How well do first-principles methods describe cubic SrTiO3 (Pm-3m)?

Debye temperature. Measurements give 515 K (from heat capacity below 9 K, on a single crystal), 689.6 K (perovskite, cubic, 298 K, from elastic constants, Hill average of single-crystal constants, ultrasonic pulse), 490 K and 433 K (oxygen-deficient, n-type). Calculations give 679.1 K with PBE+U, 669.1 K with GGA-PBE, 691.4 K with WC, 693.3 K with PET-MAD-S 1.6+D3(BJ) (machine-learned potential), 671.4 K with PW91, 712.3 K with HSE, 682.5 K with optB88-vdW, 679 K with LAK, 692.7 K with PBEsol+U, 701.3 K with AM05, 711.1 K with LDA, 706.6 K with r²SCAN, 691.7 K with GGA-PBEsol and 668.4 K with MACE-MPA-0 (machine-learned potential).

Direct gap. Measurements give 3.75 eV (smallest direct gap, perovskite, ellipsometry) and 3.77 eV (smallest direct gap, cubic perovskite, single crystal, 300 K, spectroscopic ellipsometry). Calculations give 5.88 eV with SOGGA11-X, 3.68 eV with GW (G0W0 from PBE), 2.20 eV with GGA-PBE, 2.79 eV with LAK, 3.70 eV with GW (G0W0 from PBEsol), 4.41 eV with PBE0, 2.14 eV with LDA, 4.24 eV with GLLB-SC, 3.27 eV with mBJ, 3.76 eV with GW (G0W0 from LDA), 3.71 eV with HSE, 2.63 eV with r²SCAN, 3.85 eV with GW (G0W0 from r2SCAN) and 2.17 eV with GGA-PBEsol.

Shear modulus. Measurements give 112.8 GPa (pulse-echo ultrasonics at ambient conditions) and 116.8 GPa. Calculations give 122 GPa with r²SCAN, 134 GPa with HSE06+D3, 124 GPa with SCAN, 108.8 GPa with GGA-PBE, 108 GPa with BEEF-vdW, 117.5 GPa with GGA-PBEsol, 118 GPa with PET-MAD-S 1.6+D3(BJ) (machine-learned potential), 112.2 GPa with PET-OMAD-S (machine-learned potential), 125 GPa with r2SCAN+rVV10, 117 GPa with vdW-DF3-opt2, 125 GPa with PBE0, 126 GPa with r2SCAN+D3, 131 GPa with HSEsol and 124.6 GPa with HSE.

Young's modulus. Experiment gives 285 GPa and 267 GPa. Calculations give 249.1 GPa with SevenNet-l3i5 (machine-learned potential), 310 GPa with r2SCAN+D3, 309 GPa with PBE0, 282 GPa with revPBE+D3, 272 GPa with rVV10, 302 GPa with r²SCAN, 268.8 GPa with GGA-PBE, 289 GPa with B3LYP, 307.6 GPa with HSE, 247.8 GPa with SevenNet-0 (machine-learned potential), 312 GPa with LDA, 301 GPa with r2SCAN+U, 290.9 GPa with GGA-PBEsol and 251 GPa with RPBE.

Lattice constant a. Measurements give 3.91 Å (single crystal, 298 K, (110)-oriented substrate, X-ray diffraction), 3.905 Å (perovskite, 298 K, cubic or pseudocubic cell), 3.905 Å (cubic perovskite, single crystal, XRD) and 3.906 Å. Calculations give 3.898 Å with HSE, 3.907 Å with vdW-DF3-opt2, 3.911 Å with revPBE+D3, 3.893 Å with GGA-PBEsol, 3.949 Å with BEEF-vdW, 3.972 Å with RPBE, 3.894 Å with PBE0, 3.941 Å with GGA-PBE, 3.862 Å with LDA, 3.899 Å with r2SCAN+D4, 3.896 Å with AM05, 3.907 Å with r²SCAN, 3.881 Å with r2SCAN0 and 3.922 Å with optB88-vdW.

Poisson's ratio. Experiment gives 0.236, 0.23, 0.24 and 0.237. Calculations give 0.237 with SCAN, 0.238 with GGA-PBEsol, 0.242 with LDA, 0.231 with PET-MAD-S 1.6+D3(BJ) (machine-learned potential), 0.233 with r2SCAN+D4, 0.234 with r²SCAN, 0.235 with PBE0, 0.237 with PET-OMat-S (machine-learned potential), 0.234 with HSE, 0.239 with WC, 0.222 with RPBE, 0.235 with LAK, 0.236 with GGA-PBE and 0.232 with PET-MAD-S 1.6 (machine-learned potential).

Bulk modulus. Experiment gives 172.03 GPa (perovskite, cubic, 298 K, isothermal, from single-crystal elastic constants, ultrasonic pulse), 174.1 GPa (adiabatic), 183 GPa (cubic, polycrystal, 293 K) and 174 GPa (perovskite, isotropic aggregate). Calculations give 185.1 GPa with PET-OMAD-S+D3(BJ) (machine-learned potential), 192 GPa with r2SCAN+D4, 173.9 GPa with MACE-MPA-0 (machine-learned potential), 173 GPa with rVV10, 194 GPa with r2SCAN+D3, 181 GPa with AM05, 175.8 GPa with PBEsol+U, 169.6 GPa with GGA-PBE, 201.1 GPa with LDA, 195 GPa with PBE0, 190 GPa with r²SCAN, 185.8 GPa with WC, 185.5 GPa with GGA-PBEsol and 189 GPa with r2SCAN+U.

Band gap. Experiment gives 3.2 eV (298 K), 3.3 eV (perovskite) and 3.25 eV (perovskite, indirect). Calculations give 4.06 eV with PBE0, 3.38 eV with GW (G0W0 from LDA), 1.85 eV with GGA-PBEsol, 3.34 eV with GW (G0W0 from PBEsol), 1.84 eV with GGA-PBE, 2.26 eV with r²SCAN, 1.80 eV with LDA, 2.87 eV with mBJ, 2.28 eV with r2SCAN+D3(BJ)-ATM, 1.95 eV with TM, 3.31 eV with GW (G0W0 from PBE), 2.95 eV with LMBJ, 1.83 eV with optB88-vdW and 1.78 eV with vdW-DF2.

Density. Experiment gives 5.12 g/cm³ (perovskite, from unit-cell volume), 5.14 g/cm³ (cubic perovskite) and 5.122 g/cm³ (293 K). Calculations give 5.153 g/cm³ with GGA-PBEsol, 5.09 g/cm³ with rev-vdW-DF2, 5.16 g/cm³ with HSE, 5.13 g/cm³ with r2SCAN+U+rVV10, 5.09 g/cm³ with r2SCAN+U, 5.15 g/cm³ with r2SCANh, 4.977 g/cm³ with GGA-PBE, 5.15 g/cm³ with r2SCAN+rVV10, 5.291 g/cm³ with LDA and 5.11 g/cm³ with r²SCAN.

Electronic dielectric constant. Experiment gives 6.1 (from refractive index squared) and 5.8 (powder, infrared reflectivity fit). Calculations give 5.03 with PBE0, 5.639 with r²SCAN, 5.63 with r2SCAN+D3(BJ)-ATM, 5.07 with HSE, 5.687 with LDA+U, 6.21 with revPBE+D3, 4.96 with r2SCAN with independent particles and HSE06's gap, 6.354 with LDA, 5.63 with r2SCAN, on the r2SCAN+D4 structure, 5.63 with r2SCAN, on the r2SCAN+rVV10 structure, 6.335 with GGA-PBE, 5.23 with r2SCANh, 5.1 with HSEsol and 6.357 with GGA-PBEsol.